Crystal & Symmetry & Case & Functional & Remark & Result & experiment \\
\hline
Rb$_{4}$Ag$_{2}$As$_{2}$SeS$_{7}$ & P1, #1 & middle dopant–dopant configuration & PET-OMat-S (machine-learned potential) & - & pair interaction energy E$_{int}$ (negative values indicate attraction) -0.020 eV & - \\
RuNi$_{3}$Al$_{4}$ intermetallic & P4/mmm, #123 & (110)-oriented surface, 10.4 Å thin film & HSE & doubtful: it includes the strain energy of another functional's geometry & E$_{surf}$ 1.92 J/m^2 & - \\
NaMgSO4F & C2/c & neutral Mg-on-S antisite, 32-atom cell & GGA-PBEsol & - & net spin magnetization integrated over the cell 2 μ_B; highest spin magnetic moment among all atomic sites 0.597 μ_B; median photon energy hν for optical transitions 9.051 eV & - \\
Cu$_{2}$SiS$_{3}$ & Cmc2$_{1}$, #36 & - & MN12-SX & - & theoretical largest spacing between adjacent energy levels near the Fermi level 2.572 eV; theoretical E$_{LUMO}$ − E$_{HOMO}$ 2.572 eV & Cu2SiS3 (Cc): band gap 2.56 eV (powder) \\
mercury zinc telluride HgZn$_{4}$Te$_{5}$ & I$\bar{4}$m2, #119 & - & HSE & - & unit-cell edge length a 4.404 Å; c-axis length 31.16 Å; density ρ 6.044 g cm⁻³; mean NN distance 2.683 Å; shortest interatomic distance 2.664 Å & - \\
AsP3 & - & Pb substituting for As in a sheet, 1 in 12 & r²SCAN & doubtful & CBM depth below vacuum 5.32 eV & - \\
cubic tantalum carbide & - & Rh$_{\mathrm{Ta}}$ center, 1-in-16 replacement & vdW-DF2 & doubtful & substitution energy E$_{sub}$ 3.57 eV & - \\
barium gold gallium germanide BaAu$_{2}$GaGe & P4/nmm, #129 & (100)-oriented surface, 4.6 Å thin film & GGA-PBEsol & - & E$_{surf}$ 0.76 J/m^2 & - \\
β-mercury sulfide & - & Cl$_{\mathrm{S}}$ center, 1-in-16 replacement & GGA-PBEsol & - & theoretical E$_{LUMO}$ − E$_{HOMO}$ 0.000 eV & - \\
Al$_{2}$AsSb & P3m1, #156 & - & HSE & - & volume per atom 26.0 Å3/atom & - \\
Cs$_{2}$Ga$_{2}$AsPO & Cm, #8 & - & r²SCAN & - & density ρ 4.814 g cm⁻³; mean NN distance 2.436 Å; unit-cell edge length a 12.23 Å; unit-cell parameter b 4.049 Å; c-axis length 8.508 Å; β (conventional cell) 120.4 degrees & - \\
titanium nickel sulfide Ti$_{3}$NiS$_{6}$ & P$\bar{3}$1c, #163 & Hf$_{\mathrm{Ti}}$ center (site 2 of 2), 1-in-12 replacement & OFR2 & - & substitution energy E$_{sub}$ -0.34 eV & - \\